Computed values

Within r²SCAN, the magnesium titanium oxide Mg6TiO8 (Fm-3m, #225) is found to have a volumetric mass density of 3.57 g/cc and an E_coh of 5.54 eV atom⁻¹.
the cadmium scandium selenide CdSc2Se4 (Fd-3m, #227) was studied in r²SCAN+rVV10, where its formation enthalpy equals -1.62 eV atom⁻¹.
Within r²SCAN, the Ni-Au-Al compound Ni43Au14Al2 (P-3, #147) is found to have a formation enthalpy of -0.01 eV atom⁻¹.
the zirconium oxide Zr4O3 (R-3m, #166) was studied in GGA-PBEsol, where its bulk modulus K equals 149 GPa.
RbLi4Ti16Ga14Al4 (P4/mmm, #123) was studied in r²SCAN+rVV10, where its formation enthalpy equals -0.45 eV atom⁻¹.
Within r²SCAN, LuGe2O5F (Pnma, #62) is found to have a bulk modulus K of 198 GPa.
the beryllium aluminum carbide BeAl2C2 (Ibca, #73) was studied in HSEsol, where its computed smallest direct gap equals 1.21 eV, its volumetric mass density equals 2.91 g/cc and its energy relative to competing phases equals 74 meV atom⁻¹.
Zr4Nb4Si8Sb4Se3S (P4mm, #99) was studied in r²SCAN, where its energy relative to competing phases equals 17 meV atom⁻¹ and its total density of states (TDOS) at E_F equals 0.16 per eV per atom.
Within r²SCAN+U, CaFeO4 (calcium ferrate(VI)) (I41/a, #88) is found to have a formation enthalpy of -1.62 eV atom⁻¹.
antiperovskite Ba3SnO (2 1 0) (Pm-3m, #221) was studied in r²SCAN+rVV10, where its work function φ equals 2.41 eV.
rock salt manganese mononitride (1 1 0) (Fm-3m, #225) was studied in r²SCAN, where its work function φ equals 3.86 eV.
Within r²SCAN, the zinc scandium niobium oxide ZnSc5Nb6O24 (P-1, #2) is found to have a cell volume per atom of 11.7 Å^3/atom.
RbBa3Hf3O8ClF2 (P4/nmm) was studied in r²SCAN, where its cell volume per atom equals 16.0 Å^3/atom.
Within r²SCAN+rVV10, the rubidium potassium copper phosphide RbKCuP (P21/m, #11) is found to have a cell volume per atom of 26.9 Å^3/atom.
Ga2Ge2O7 (P2/m, #10) was studied in HSE06, where its computed band gap equals 3.86 eV.
A neutral S-site vacancy (V_{S}) in Ca3Y2SiS4 (C2/m, #12) was studied in r²SCAN, where its ΔM_tot per vacancy equals 1.07 Bohr magnetons.
Within r²SCAN, SrScSbS (P4/nmm, #129) is found to have a volumetric mass density of 4.50 g/cc, an energy relative to competing phases of 57 meV atom⁻¹, an E_coh of 4.57 eV atom⁻¹ and a total density of states (TDOS) at E_F of 0.07 per eV per atom.
Within r²SCAN+rVV10, β-tellurium(IV) oxide is found to have a cell volume per atom of 15.2 Å^3/atom. As measured, it has a volume of 15.36 Å³/atom (diffraction).
Within r²SCAN, Ca8Cd7As6Se6 (Cm, #8) is found to have a modulus of rigidity of 30 GPa and an elastic modulus (E) of 77 GPa.
Within r²SCAN+rVV10, a neutral Zn-site vacancy (V_{Zn}) in chalcopyrite zinc silicon diphosphide (I-42d, #122) is found to have a ΔM_tot per vacancy of 1.68 Bohr magnetons.
Within r²SCAN+rVV10, Hg11Cd9Te4S16 (P-4, #81) is found to have a modulus of rigidity of 14 GPa and an elastic modulus (E) of 40 GPa.
A (11-20) slab of HgIn2S4 (mercury thioindate) (R3m, #160) was studied in r²SCAN+rVV10, where its surface energy σ equals 0.58 J/m².
Within r²SCAN, pyrochlore lutetium digermanate is found to have a computed band gap of 3.99 eV.
the tantalum platinum boride Ta3Pt2B4 (Immm, #71) was studied in r²SCAN, where its volumetric mass density equals 15.76 g/cc, its energy relative to competing phases equals 16 meV atom⁻¹, its E_coh equals 7.42 eV atom⁻¹ and its total density of states (TDOS) at E_F equals 0.33 per eV per atom.
Within r²SCAN+rVV10, BaSnS3 (Pnma) is found to have a formation enthalpy of -1.37 eV atom⁻¹.
Within HSE06, the lithium copper sulfide Li3CuS2 (Ibam, #72) is found to have a computed smallest direct gap of 3.11 eV, a volumetric mass density of 2.56 g/cc and an energy relative to competing phases of -4 meV atom⁻¹.
Mg8Ni15RhO24 (Cmm2) was studied in r²SCAN+U, where its cell volume per atom equals 9.3 Å^3/atom.
Within r²SCAN, against HSE06's band edges, H in an interstitial position (H_{i}) in lithium tungsten oxide LiWO3 (P-1, #2) is found to have a donor ionisation energy (E_C − E_D) of 0.89 eV, a depth ΔE of the deepest defect level from the closer of E_c and E_v of 0.89 eV and a formation energy of H_i⁺ at the VBM of -0.26 eV.
the Th-Pd-Sn compound ThPdSn (Pnma, #62) was studied in r²SCAN, where its cell volume per atom equals 23.7 Å^3/atom.
Within r²SCAN, the Lu-Os-Ga compound Lu6Os7Ga16 (Fm-3m, #225) is found to have a formation enthalpy of -0.43 eV atom⁻¹.
the praseodymium palladium oxide Pr2PdO4 (I4/mmm, #139) was studied in r²SCAN, where its modulus of rigidity equals 58 GPa and its elastic modulus (E) equals 153 GPa.
Sr4CdCl10 (I4/m) was studied in r²SCAN+rVV10, where its cell volume per atom equals 26.9 Å^3/atom.